When monoclinic RuLa₂LiO₆ in #14 (-0.75% biaxial strain parallel to (100)) is calculated with PBE (remark: not the ground state), the calculated bandgap energy is 0.36 eV. We ran HSE06@PBE on orthorhombic SbTaCl₈ in #65 and found that its calculated bandgap energy is 2.06 eV. We ran r²SCAN on Ta4Ru2C3N3 in P-62m (+3% biaxial strain in the (10-10) plane) and found that its calculated bandgap energy is 0.00 eV. We ran PBE on monoclinic AlGaO₃ in #8 (-2.25% equibiaxial strain in (100), other strain components zero) and found that its calculated bandgap energy is 3.56 eV. When AlGaO3 (alloy, R-3c) is measured, the band gap is 6.45 eV (film, XPS energy-loss onset). We ran HSEsol on monoclinic GeCSe₄ in #12 and found that its calculated bandgap energy is 0.68 eV. We ran rev-vdW-DF2 on tetragonal Al₃NiW in #107 (5 GPa) and found that its calculated bandgap energy is 0.00 eV. We ran vdW-DF2 on orthorhombic lead metastannate (PbSnO₃) in #29 and found that its calculated bandgap energy is 2.13 eV. Experimentally, PbSnO3 (Fd-3m) has a band gap of 2.8 eV (powder, UV-vis diffuse reflectance). We ran HSE06@PBE on monoclinic Zn₂CdSnO₄ in #6 and found that its calculated bandgap energy is 0.82 eV. When monoclinic ZrHfSi₄ in #13 is calculated with PBEsol, the calculated bandgap energy is 0.00 eV. When tetragonal titanium diselenide (TiSe₂) in #137 (8 GPa) is calculated with r²SCAN (remark: doubtful: so small a gap may close between the k-points), the calculated bandgap energy is 0.02 eV. Experimentally, TiSe2 (1T, normal state (1x1x1), P-3m1) at ambient pressure has a band gap of 0.08 eV (300 K, ARPES). When a two-dimensional structure of SnGeBi₄Te₈ is calculated with RPBE, the calculated bandgap energy is 0.20 eV. When inverse spinel magnesium orthostannate in #74 (applied [010]–[001] shear of +1.5%) is calculated with PBE, the calculated bandgap energy is 2.55 eV. We ran PBE on tetragonal Sn₂ZnCdSb₄ in #82 (-2% uniaxial deformation along [100]) and found that its calculated bandgap energy is 0.00 eV. When trigonal Al₂GaN₃ in #156 (keeping the ScAl₂N₃ lattice) is calculated with PBEsol0, the calculated bandgap energy is 4.29 eV. In experiments on Al2GaN3 (alloy, P63mc), the band gap is 4.87 eV (film, optical transmittance and reflectance). When monoclinic AlGa₂InSe₆ in #8 is calculated with PBE+D3, the calculated bandgap energy is 0.37 eV. When CsTlIBr in P4/mmm is calculated with LDA, the calculated bandgap energy is 2.38 eV.